r²SCAN predicts that rubidium uranium iridium oxide (Rb2U3IrO12) [R-3m] has an Ir spin moment magnitude (with SOC) of 0.09 μ_B.

r2SCAN with HSE06 band edges predicts that interstitial Cu in alpha-TeO2 [P41212] has a (3+/2+) charge transition level above the VBM of 0.26 eV.

r²SCAN gives Au1 Cu1 S3 Se1 [P21/m] a zz component of the Au electric-field-gradient tensor in its principal axis system of 22.2 ×10²¹ V/m² and a (Vxx − Vyy)/Vzz at the Au site of 0.13.

r²SCAN predicts that the 197Au Mössbauer effect in Y-Au-Ga compound Y2AuGa [P21/m] has an Au Mössbauer ΔEQ of 3.43 mm/s, a zz component of the Au electric-field-gradient tensor in its principal axis system of 32.2 ×10²¹ V/m² and a (Vxx − Vyy)/Vzz at the Au site of 0.16.

r2SCAN + SOC gives the Co-Rh-Al compound Co4RhAl5 [P4/mmm] an orbital moment μL of Rh for spins parallel to the c axis of 0.004 μ_B.

r²SCAN predicts that rubidium uranium iridium oxide (RbUIrO6) [Imma] has a magnitude of e²qQ/h at the Ir site of 413 MHz and a highest Ir NQR frequency of 206 MHz.

r2SCAN+rVV10 predicts that C2H6N4O4PRb [Fdd2] (at 300 K) has a phonon frequency below which 90% of the heat is carried of 116 cm^-1.

HSE06 + SOC predicts that Heusler LiAg2In has a number density of carriers of each sign without doping at 300 K of 1.1e+22 cm^-3, a number density of carriers of each sign without doping at 600 K of 1.1e+22 cm^-3 and a number density of carriers of each sign without doping at 900 K of 1.1e+22 cm^-3.

r2SCAN + SOC predicts that the Co-Pt compound Co5Pt [P-62m] has an orbital moment μL of Pt for spins parallel to the c axis of 0.097 μ_B and a mL(Pt) with spins along the a direction of 0.092 μ_B.

r²SCAN gives strontium iridium fluoride (SrIrF6) [R-3] a zz component of the Ir electric-field-gradient tensor in its principal axis system of 46.2 ×10²¹ V/m² and a (Vxx − Vyy)/Vzz at the Ir site of 0.00.

r2SCAN+rVV10 and r2SCAN predicts that InAlSb2 [I-42d] has a m_pol (holes) of 0.37 m_e.

r2SCAN+rVV10 with HSE06 band edges predicts that P42/mnm RuIn3(101) on Pm-3m Ca3BiN(110) (remark: this method missed its lab check) has a VBO (RuIn3 relative to Ca3BiN) of -0.24 eV.

r2SCAN + SOC predicts that the Ca-Mg-Bi compound CaMg5Bi4 [P-3m1] (remark: The undoped crystal's own electrons and holes change the coefficient by 10 μV/K or more up to 10¹⁹ per cm³ at 300 K, up to 10²⁰ at 600 K and up to 10²⁰ at 900 K, and the second set's often at heavier doping and lower temperature too. Those values, of which some even have their sign reversed, hang on the gap, and on giving electrons and holes the same relaxation time. r2SCAN usually makes a gap too narrow. HSE06 gives these bands no gap) has an undoped c-axis Seebeck coefficient at 900 K of 86 μV/K.

r2SCAN+rVV10 predicts that a neutral In vacancy defect (Vac_In) in copper indium aluminum telluride (Cu2InAlTe4) [I-42m] (under indium-rich conditions) (remark: ends as Cu on In's site, 4.3 Å from a vacancy of Cu) has a defect formation energy of 1.57 eV.

HSE06 predicts that S on P's site in AsP5 [Cm] (site 2a at 0.26 0 0.14) has a (+/0) charge transition level above the VBM of 0.07 eV, a donor ionization energy (+/0) of 0.70 eV, an acceptor ionization energy (0/-) of 0.51 eV and a (0/-) charge transition level below the CBM of 0.26 eV.

r²SCAN predicts that the Ni-Pt compound NiPt3 [P-6m2] has a formation energy of -0.02 eV per atom.

r2SCAN+rVV10 gives barium gold bismuth oxide (Ba5AuBi2O) [P4/mmm] a zz component of the Au electric-field-gradient tensor in its principal axis system of 30.0 ×10²¹ V/m², a (Vxx − Vyy)/Vzz at the Au site of 0.00, a magnitude of e²qQ/h at the Au site of 397 MHz and a highest Au NQR frequency of 198 MHz.

r2SCAN + SOC gives electrons as charge carriers in Hf-Ga compound HfGa2 [I41/amd] (remark: The undoped crystal's own electrons and holes change the coefficient by 10 μV/K or more up to 10²¹ per cm³ at 300 K, up to 10²¹ at 600 K and up to 10²¹ at 900 K, and the second set's often at heavier doping and lower temperature too. Those values, of which some even have their sign reversed, hang on the overlap, and on giving electrons and holes the same relaxation time. HSE06 gives these bands no gap) a Seebeck coefficient at 300 K and a carrier concentration of 1e+18 cm⁻³ of 4 μV/K, a Seebeck coefficient at 300 K and a carrier concentration of 1e+19 cm⁻³ of 4 μV/K, a Seebeck coefficient at 300 K and a carrier concentration of 1e+20 cm⁻³ of 3 μV/K and a Seebeck coefficient at 300 K and a carrier concentration of 1e+21 cm⁻³ of 2 μV/K.

r²SCAN gives the 193Ir Mössbauer spectrum of CaIr2Al9 [P6/mmm] an Ir Mössbauer ΔEQ of -0.67 mm/s, a zz component of the Ir electric-field-gradient tensor in its principal axis system of -4.33 ×10²¹ V/m² and a (Vxx − Vyy)/Vzz at the Ir site of 0.00.

G0W0 and the Bethe-Salpeter equation, for the lowest exciton, which may be dark or indirect gives K2NiF4-type strontium orthotitanate (using the r²SCAN-relaxed structure) (remark: estimated for the indirect exciton, with the direct one at 3.65 eV) a calculated Eg^opt of 3.36 eV. Measurements on Sr2TiO4 (I4/mmm) find a band gap of 3.33 eV (Ruddlesden-Popper n=1 layered perovskite, tetragonal, powder, UV-Vis diffuse reflectance).

r²SCAN gives the Sc-Pt compound Sc5Pt3 [P63/mcm] a zz component of the Pt electric-field-gradient tensor in its principal axis system of 2.34 ×10²¹ V/m² and a (Vxx − Vyy)/Vzz at the Pt site of 0.94.

r²SCAN predicts that the 193Ir Mössbauer effect in Nd-Ir compound Nd5Ir2 [C2/c] has an Ir Mössbauer ΔEQ of 3.55 mm/s, a zz component of the Ir electric-field-gradient tensor in its principal axis system of 21.0 ×10²¹ V/m² and a (Vxx − Vyy)/Vzz at the Ir site of 0.77.

HSE06 gives substitutional Nd on the Ca site (Nd_Ca) in calcium copper antimonide (CaCuSb) [P63/mmc] (remark: further charges may be stable; 4f levels left out) a (+/0) charge transition level above the VBM of 0.03 eV and a donor ionization energy (+/0) of 0.26 eV.

r²SCAN gives lithium copper manganese oxide (LiCuMnO4) [Imma] a ΘCW of -141 K.

r2SCAN+rVV10 gives the 197Au Mössbauer effect in manganese gold telluride (MnAuTe4) [C2/m] an Au Mössbauer ΔEQ of -2.39 mm/s, a zz component of the Au electric-field-gradient tensor in its principal axis system of -22.4 ×10²¹ V/m² and a (Vxx − Vyy)/Vzz at the Au site of 0.15.

r2SCAN+U shifted to the HSE06 gap predicts that Na5Co2O5 [C2/c] has a lowest photon energy with direct absorption coefficient α_dir ≥ 10 μm⁻¹ of 3.38 eV.

r²SCAN gives the 197Au Mössbauer spectrum of AuScS2 [R-3m] an Au Mössbauer ΔEQ of -5.00 mm/s, a zz component of the Au electric-field-gradient tensor in its principal axis system of -47.1 ×10²¹ V/m² and a (Vxx − Vyy)/Vzz at the Au site of 0.00.

r²SCAN gives the 197Au Mössbauer spectrum of Ba2AuZn3Ga4 [P-4m2] an Au Mössbauer ΔEQ of 0.54 mm/s, a zz component of the Au electric-field-gradient tensor in its principal axis system of 5.13 ×10²¹ V/m² and a (Vxx − Vyy)/Vzz at the Au site of 0.00.

r²SCAN predicts that the Nb-Pt-Ga compound NbPtGa [P63/mmc] has a zz component of the Pt electric-field-gradient tensor in its principal axis system of 11.6 ×10²¹ V/m² and a (Vxx − Vyy)/Vzz at the Pt site of 0.00.

HSE06 + SOC predicts that indium(III) selenide (In2Se3) [P-3m1] has a Sa (undoped, 300 K) of -766 μV/K and an undoped c-axis Seebeck coefficient at 300 K of 64 μV/K.

r²SCAN gives the Rh-Ga-Al compound Rh2GaAl8 [C2/m] an average net Bader charge per Rh atom of -4.35 e and an average net Bader charge per Al atom of 1.39 e.

r2SCAN+rVV10 with HSE06 band edges predicts that I4/mmm Bi2O2Se(101) on C2/c LuNbO4(010) has a CBO (Bi2O2Se relative to LuNbO4) of -0.61 eV.